We ran GGA-PBE on Ge2PbSn (Pmm2, No. 25) (-0.8% uniaxial strain along [001]) and found that its average DOS within approximately ±0.2 eV of the Fermi level is 0.196 states/eV per atom, its strain energy is 0.354 meV atom⁻¹ and its tension-positive uniaxial stress is -0.274 GPa.
When TaTiW (Imma, No. 74) (-2.4% uniaxial strain along [001]) is calculated with GGA-PBEsol, the average DOS within approximately ±0.2 eV of the Fermi level is 0.920 states/eV per atom, the strain energy is 5.933 meV atom⁻¹ and the tension-positive uniaxial stress is -4.706 GPa.
We ran GGA-PBEsol on AgSn8Sb (C222) (remark: doubtful) and found that its average DOS within approximately ±0.2 eV of the Fermi level is 0.519 states/eV per atom.
We ran GGA-PBE on AgCu3Pt (R3m, No. 160) (+3.6% biaxial strain in the (11-20) plane, other dimensions held) and found that its average DOS within approximately ±0.2 eV of the Fermi level is 0.353 states/eV per atom, its strain energy is 31.88 meV atom⁻¹ and its average in-plane stress (tensile positive) is 9.373 GPa.
When GaInN4Sb2 (Pm, No. 6) (on the lattice of InGaAl2N4) is calculated with LDA, the average DOS within approximately ±0.2 eV of the Fermi level is 0.138 states/eV per atom.
We ran GGA-PBEsol on Co2SiV (Fm-3m, No. 225) and found that its average DOS within approximately ±0.2 eV of the Fermi level is 1.166 states/eV per atom, its average Fermi velocity is 1.818 10⁵ m/s, its spin polarization near EF is 15.88 % and its max. atomic spin moment ms is 0.975 μB.
When CdPPt2Y (P4/nmm, No. 129) is calculated with GGA-PBEsol, the average DOS within approximately ±0.2 eV of the Fermi level is 0.465 states/eV per atom.
We ran LDA on Se6Sn2W (C2/m, No. 12) and found that its average DOS within approximately ±0.2 eV of the Fermi level is 0.532 states/eV per atom.
When Au2NiPdSi4 (Pm, No. 6) is calculated with GGA-PBEsol, the average DOS within approximately ±0.2 eV of the Fermi level is 0.373 states/eV per atom.
We ran GGA-PBEsol on D03 Fe3Ga (Fm-3m) and found that its average DOS within approximately ±0.2 eV of the Fermi level is 0.821 states/eV per atom, its average Fermi velocity is 2.558 10⁵ m/s, its spin polarization near EF is -41.14 %, its G_VRH is 70.86 GPa, its Young's modulus E in the Hill approximation is 190.3 GPa and its elastic constant C11 is 230.0 GPa.
We ran PBE+D3(BJ) on MoS3TaTe (P3m1, No. 156) and found that its average DOS within approximately ±0.2 eV of the Fermi level is 0.526 states/eV per atom.
We ran GGA-PBE on MnPdTe2 (P-3m1, No. 164) (-1% uniaxial strain along [0001]) and found that its average DOS within approximately ±0.2 eV of the Fermi level is 0.518 states/eV per atom, its spin polarization near EF is 14.55 % and its max. atomic spin moment ms is 3.422 μB.
We ran r²SCAN on Bi2I2MoW (P-6m2, No. 187) and found that its average DOS within approximately ±0.2 eV of the Fermi level is 1.057 states/eV per atom.
When Mo2GaC MAX phase (P63/mmc) is calculated with GGA-PBEsol, the average DOS within approximately ±0.2 eV of the Fermi level is 0.552 states/eV per atom.
We ran LAK on N3Ta2V (P-6, No. 174) (-0.75% biaxial strain in the (0001) plane) (remark: doubtful) and found that its average DOS within approximately ±0.2 eV of the Fermi level is 0.159 states/eV per atom.
We ran LDA on CdCuNiTi (P4mm, No. 99) and found that its average DOS within approximately ±0.2 eV of the Fermi level is 0.490 states/eV per atom and its average Fermi velocity is 4.112 10⁵ m/s.
When AlN2W (P3m1, No. 156) (+1.2% biaxial strain in the (0001) plane) is calculated with GGA-PBE, the average DOS within approximately ±0.2 eV of the Fermi level is 0.694 states/eV per atom and the average Fermi velocity is 2.397 10⁵ m/s.
We ran WC on bcc Mo and found that its average DOS within approximately ±0.2 eV of the Fermi level is 0.624 states/eV per atom, its average Fermi velocity is 8.035 10⁵ m/s, its ħω_p (directional average) is 8.845 eV and its direction-averaged ρλ is 5.827 10⁻¹⁶ Ω m². As measured, Mo (Im-3m) has a plasma energy of 5.78 eV (from infrared Drude fit, optical). As measured, Mo (Im-3m) has a product of resistivity and mean free path of 6.2 10⁻¹⁶ Ω m² (film, 295 K, by Fuchs' model, Fuchs-Sondheimer fit of resistivity against thickness).
When CHfN2Ti2 (Immm, No. 71) (-2.4% biaxial strain in the (100) plane) is calculated with GGA-PBEsol, the average DOS within approximately ±0.2 eV of the Fermi level is 0.304 states/eV per atom, the strain energy is 23.23 meV atom⁻¹ and the average in-plane stress (tensile positive) is -15.53 GPa.
We ran MS2 on PtSi (P6_3mc, No. 186) (remark: doubtful) and found that its average DOS within approximately ±0.2 eV of the Fermi level is 0.321 states/eV per atom and its average Fermi velocity is 9.535 10⁵ m/s.
We ran GGA-PBE on CuZnO2 (P3m1) and found that its average DOS within approximately ±0.2 eV of the Fermi level is 0.709 states/eV per atom and its average Fermi velocity is 2.027 10⁵ m/s.
When AuIn2Sn2 (C2/c) (+1.2% uniaxial strain along [001]) is calculated with r²SCAN, the average DOS within approximately ±0.2 eV of the Fermi level is 0.402 states/eV per atom and the tension-positive uniaxial stress is 0.323 GPa.
We ran GGA-PBEsol on CdZnTe2 (R-3m) and found that its average DOS within approximately ±0.2 eV of the Fermi level is 0.439 states/eV per atom and its average Fermi velocity is 5.516 10⁵ m/s.
When AsGa2N (P3m1, No. 156) (+0.5% biaxial strain in the (10-10) plane) is calculated with GGA-PBE, the average DOS within approximately ±0.2 eV of the Fermi level is 0.147 states/eV per atom, the strain energy is 0.442 meV atom⁻¹ and the average in-plane stress (tensile positive) is 0.816 GPa.
When PtSb (Fm-3m) is calculated with LDA, the average DOS within approximately ±0.2 eV of the Fermi level is 0.476 states/eV per atom and the average Fermi velocity is 11.35 10⁵ m/s.
We ran LDA (VWN) on GeTiW (P-62m, No. 189) (at 6 GPa) and found that its average DOS within approximately ±0.2 eV of the Fermi level is 0.876 states/eV per atom.
When rhombohedral Sb (R-3m, No. 166) (-0.5% biaxial strain in the (0001) plane) is calculated with LDA+SOC (remark: doubtful), the average DOS within approximately ±0.2 eV of the Fermi level is 0.074 states/eV per atom.
We ran PW91 on CoFeMn2 (P4mm, No. 99) (+1.5% biaxial strain in the (110) plane, other dimensions held) and found that its average DOS within approximately ±0.2 eV of the Fermi level is 0.899 states/eV per atom, its average Fermi velocity is 1.940 10⁵ m/s, its spin polarization near EF is 56.42 % and its max. atomic spin moment ms is 2.663 μB.
When MoNb (Cmmm, No. 65) (+3% biaxial strain in the (100) plane, other dimensions held) is calculated with SCAN, the average DOS within approximately ±0.2 eV of the Fermi level is 0.678 states/eV per atom, the average Fermi velocity is 6.985 10⁵ m/s, the strain energy is 44.94 meV atom⁻¹ and the average in-plane stress (tensile positive) is 13.68 GPa.
We ran GGA-PBE on a sheet of MoZrTaSe6 (remark: doubtful) and found that its average DOS within approximately ±0.2 eV of the Fermi level is 0.513 states/eV per atom.
We ran GGA-PBEsol on MoN2W (P-3m1, No. 164) and found that its average DOS within approximately ±0.2 eV of the Fermi level is 0.453 states/eV per atom and its average Fermi velocity is 7.237 10⁵ m/s.
When MoSTe3Ti (P3m1, No. 156) (on the lattice of WMoSTe3) is calculated with r2SCAN+rVV10, the average DOS within approximately ±0.2 eV of the Fermi level is 0.427 states/eV per atom.